{"compound": "Sn4S3Te", "space_group": "#166", "method": "r2SCAN", "energy of formation [eV/atom]": -0.4}
{"compound": "Ge4Se3S", "space_group": "#221", "method": "MACE-MPA-0 (machine-learned potential)", "volume [Å³/atom]": 22}
{"compound": "ScLuAl2O6", "space_group": "#121", "method": "PBE", "hole mass (harmonic mean over directions) [m_e]": 1.086}
{"compound": "TiNbN2", "space_group": "Imma", "system": "on the lattice of ZrNbN2", "method": "SCAN", "density of states within about 0.4 eV of the Fermi level [states/eV per atom]": 0.518}
{"compound": "Al", "system": "-1% biaxial strain in the (001) plane", "method": "PBEsol+D3(BJ)", "remark": "doubtful", "energy relative to the unstrained cell [meV/atom]": 2.380}
{"compound": "Ag3In3Bi2", "space_group": "Pm", "system": "at 3 GPa", "method": "r2SCAN", "longest distance from Ag to its first shell of neighbours [Å]": 3.371, "change in volume [%]": -5.728}
{"compound": "Sr2RhO4", "space_group": "#139", "method": "r2SCAN", "density of states within about 0.2 eV of the Fermi level [states/eV per atom]": 0.298, "spin polarisation near the Fermi level [%]": -86.23, "largest spin moment on one atom [μB]": 0.702}
{"compound": "FeCoPtNi", "space_group": "#10", "method": "PBEsol", "energy of formation [eV/atom]": -0.1}
{"compound": "CoCuAl2", "space_group": "#123", "system": "at 2.5 GPa", "method": "PBE", "net moment [μB/atom]": 0.1}
{"compound": "GeBi3SbSe7", "space_group": "P3m1", "method": "HSEsol", "remark": "doubtful: the step to a band edge, which was taken from another method's bands, may not hold here", "calculated band gap [eV]": 0.5}
{"compound": "AlN", "space_group": "#194", "system": "started as NiAs type", "method": "GW (G0W0 from PBE)", "calculated smallest direct gap [eV]": 6.768, "observed": "AlN (F-43m): smallest direct gap = 5.93 eV (film, spectroscopic ellipsometry)"}
{"compound": "MgCd2Te3", "space_group": "#156", "method": "WC", "hole mass (harmonic mean over directions) [m_e]": 0.238}
{"compound": "B6P", "space_group": "#166", "method": "LDA", "calculated band gap [eV]": 2.4, "observed": "band gap = 3.3 eV (300 K, indirect)"}
{"compound": "GaAl2N3", "space_group": "#8", "method": "CHGNet 0.3.0 (machine-learned potential)", "volume [Å³/atom]": 11}
{"compound": "Ni3AgCu2Sn2", "space_group": "Pmm2", "system": "+1.2% biaxial strain in the (001) plane", "method": "PBE", "density of states within about 0.2 eV of the Fermi level [states/eV per atom]": 0.585, "energy relative to the unstrained cell [meV/atom]": 2.001, "mean in-plane stress, positive in tension [GPa]": 1.814}
{"compound": "Ca2CuSbO4", "space_group": "#123", "system": "at 20 GPa", "method": "PBE", "density of states within about 0.2 eV of the Fermi level [states/eV per atom]": 0.173}
{"compound": "TaVO5", "space_group": "#65", "system": "at 3 GPa", "method": "r2SCAN", "density of states within about 0.4 eV of the Fermi level [states/eV per atom]": 0.101}
{"compound": "Pt5Te4", "space_group": "#14", "method": "PET-OMAD-S (machine-learned potential)", "lowest optical phonon at the zone centre (negative if imaginary) [cm⁻¹]": 45.05}
{"compound": "Si-II", "method": "PBE", "volume [Å³/atom]": 15, "observed": "Si (Fd-3m): volume = 20.02 Å³/atom (298 K, diffraction)"}
{"compound": "TaWSe3Te", "space_group": "P3m1", "method": "rev-vdW-DF2", "energy of formation [eV/atom]": -0.5}
{"compound": "Mn2Ir2SnSi", "space_group": "#31", "system": "-2% biaxial strain in the (001) plane", "method": "PBE", "lattice constant a [Å]": 3.983, "lattice constant b [Å]": 6.034, "lattice constant c [Å]": 7.745, "density [g/cm³]": 11.44, "mean distance to the nearest neighbour [Å]": 2.518, "shortest distance from Sn to its first shell of neighbours [Å]": 2.601}
{"compound": "BaTiO3", "space_group": "#221", "method": "LDA", "lowest optical phonon at the zone centre (negative if imaginary) [cm⁻¹]": -149.0}
{"compound": "CuScCl2Br2", "space_group": "Cm", "method": "LDA", "remark": "doubtful", "mean electron mass [m_e]": 1.09}
{"compound": "ScSn2NbO6", "space_group": "#38", "method": "r²SCAN0", "calculated band gap [eV]": 4.2}
{"compound": "WN", "space_group": "#187", "system": "on the lattice of NbN", "method": "PET-OMat-S (machine-learned potential)", "bulk modulus [GPa]": 258, "observed": "unstrained WN (P-6m2): bulk modulus = 342 GPa (powder, hydrostatic volume compression)"}
{"compound": "MgHg5S3Se3", "space_group": "#156", "method": "PBE", "volume [Å³/atom]": 28}
{"compound": "BN", "space_group": "Fmm2", "system": "+2% uniaxial strain along [010]", "method": "rev-vdW-DF2", "energy relative to the unstrained cell [meV/atom]": 0.207, "uniaxial stress, positive in tension [GPa]": 0.633}
{"compound": "Be3Zn3S4Se2", "space_group": "#8", "system": "+0.5% uniaxial strain along [001]", "method": "PBEsol", "mean electron mass [m_e]": 0.21}
{"compound": "MgMn2S4", "space_group": "Fd-3m", "method": "PBE", "net moment [μB/atom]": 0.6}
{"compound": "TaMo3S8", "space_group": "#44", "method": "PBE+D3(BJ)", "longest distance from Mo to its first shell of neighbours [Å]": 2.411}
{"compound": "Co2PF", "space_group": "#160", "method": "rev-vdW-DF2", "density [g/cm³]": 5.824, "mean distance to the nearest neighbour [Å]": 2.069, "lattice constant a [Å]": 2.824, "lattice constant c [Å]": 20.79, "mean distance from the P site to its 4 nearest neighbours [Å]": 2.131}
{"compound": "rock-salt HoAs", "system": "-3% biaxial strain in the (110) plane", "method": "PET-OMat-S (machine-learned potential)", "remark": "not the ground state", "energy relative to the unstrained cell [meV/atom]": 22.87, "mean in-plane stress, positive in tension [GPa]": -5.261}